{"compound": "tetragonal InGa2AlSb4", "space_group": "P-42m, #111", "method": "PET-MAD-S 1.6 (machine-learned potential)", "volume [Å³/atom]": 30.6}
{"compound": "monoclinic Sr2TiPbO6", "space_group": "C2/m, #12", "method": "MACE-MPA-0 (machine-learned potential)", "volume [Å³/atom]": 13.7}
{"compound": "orthorhombic GaInS3", "space_group": "Cmc21, #36", "method": "MACE-MPA-0+D3(BJ) (machine-learned potential)", "volume [Å³/atom]": 22.0}
{"compound": "TiSiC2", "space_group": "R3m", "system": "+1% biaxial strain in the (0001) plane", "method": "rev-vdW-DF2", "volume [Å³/atom]": 11.9}
{"compound": "Ti5Ta", "space_group": "P-1", "method": "SevenNet-l3i5 (machine-learned potential)", "volume [Å³/atom]": 17.4}
{"compound": "orthorhombic TiCoMo", "space_group": "Imma, #74", "method": "GGA-PBEsol", "volume [Å³/atom]": 14.1}
{"compound": "rhombohedral ScZn3GaSe6", "space_group": "R3m, #160", "method": "rVV10", "volume [Å³/atom]": 24.6}
{"compound": "orthorhombic TiRh2Ge2", "space_group": "Fmmm, #69", "method": "GGA-PBEsol", "volume [Å³/atom]": 15.7}
{"compound": "Ta2W3Mo2", "space_group": "R-3m", "method": "r²SCAN+SOC", "volume [Å³/atom]": 16.3}
{"compound": "K4Na2AsP", "space_group": "P-6m2", "method": "WC", "volume [Å³/atom]": 30.9}
{"compound": "orthorhombic Ta2Cu", "space_group": "Fmmm, #69", "method": "vdW-DF3-opt1", "volume [Å³/atom]": 15.7}
{"compound": "La5YAu4Hg2", "space_group": "I4mm", "method": "HSEsol", "volume [Å³/atom]": 26.4}
{"compound": "orthorhombic ordered Mo0.5W0.5Al2", "space_group": "Cmmm, #65", "method": "r2SCAN meta-GGA", "volume [Å³/atom]": 15.2}
{"compound": "MgPb2Se3", "space_group": "P-3m1", "system": "+2.4% biaxial strain in the (0001) plane", "method": "PET-OMat-S (machine-learned potential)", "volume [Å³/atom]": 27.6}
{"compound": "Si-III", "system": "at 2 GPa", "method": "GFN1-xTB (tight binding)", "volume [Å³/atom]": 19.7, "measured": "Si (Ia-3) at ambient pressure: volume 18.26 Å³/atom (diffraction)"}
{"compound": "tetragonal Th2N2BrCl", "space_group": "P4mm, #99", "method": "r2SCAN meta-GGA", "volume [Å³/atom]": 20.6}
{"compound": "rock-salt HfC", "method": "GGA-PBEsol", "volume [Å³/atom]": 12.2}
{"compound": "tetragonal AgNi2VS4", "space_group": "P-42m, #111", "system": "+2.4% uniaxial strain along [110]", "method": "r²SCAN+rVV10", "volume [Å³/atom]": 20.2}
{"compound": "cubic In3Pb", "space_group": "Pm-3m, #221", "method": "BEEF-vdW", "volume [Å³/atom]": 30.1}
{"compound": "Ti3TaO7", "space_group": "C2221", "method": "SevenNet-l3i5 (machine-learned potential)", "volume [Å³/atom]": 10.9}
{"compound": "HfTiNb8", "space_group": "Cmmm", "method": "PET-MAD-S 1.6 (machine-learned potential)", "volume [Å³/atom]": 18.5}
{"compound": "trigonal CsMgSbBr6", "space_group": "P312, #149", "system": "at 1.5 GPa", "method": "BEEF-vdW", "volume [Å³/atom]": 36.9}
{"compound": "MgCdZn2Te4", "space_group": "I-42m", "method": "PET-OMAD-S (machine-learned potential)", "volume [Å³/atom]": 30.8}
{"compound": "trigonal GaAl2N3", "space_group": "P-3m1, #164", "method": "MACE-MPA-0 (machine-learned potential)", "volume [Å³/atom]": 8.8}
{"compound": "monoclinic BaSr3Mg2Sb4", "space_group": "Cm, #8", "method": "MACE-MPA-0 (machine-learned potential)", "volume [Å³/atom]": 35.5}
{"compound": "rhombohedral Ga2O3", "space_group": "R3m, #160", "method": "SCAN", "volume [Å³/atom]": 10.2, "measured": "Ga2O3 (C2/m): volume 10.44 Å³/atom (273 K, diffraction)"}
{"compound": "Ga4NP3", "space_group": "Amm2", "method": "GFN1-xTB (tight binding)", "volume [Å³/atom]": 20.3}
{"compound": "Cs2BaCl4", "space_group": "I4/mmm", "method": "r²SCAN+D4", "volume [Å³/atom]": 44.0}
{"compound": "tetragonal Sc2GaN3", "space_group": "I4/mmm, #139", "system": "+1% biaxial strain in the (001) plane", "method": "MACE-MPA-0+D3(BJ) (machine-learned potential)", "volume [Å³/atom]": 10.9}
{"compound": "tetragonal Ti4MoPt", "space_group": "P4/mmm, #123", "method": "vdW-DF3-opt2", "volume [Å³/atom]": 15.8}
{"compound": "LiO8", "space_group": "Cm", "system": "at 6 GPa", "method": "r²SCAN+D3(BJ)", "volume [Å³/atom]": 9.0}
{"compound": "LaCuGe3", "space_group": "I4mm", "method": "BEEF-vdW", "volume [Å³/atom]": 20.4}